Computed values

| Crystal | Symmetry | lab value | Functional | Average volume per atom [A^3/atom] |
|---|---|---|---|---|
| YRbS2 | R-3m, #166 | volume 26.95 Å³/atom (302 K, diffraction) | DFT-r2SCAN | 27.4 |
| Pb2Zr3N2 | R-3m, #166 | - | DFT-r2SCAN | 19.0 |
| CdMg3S4 | I4/mmm, #139 | - | r2SCAN+rVV10 | 18.2 |
| WScBaNaO6 | F-43m, #216 | - | DFT-HSE06 | 13.0 |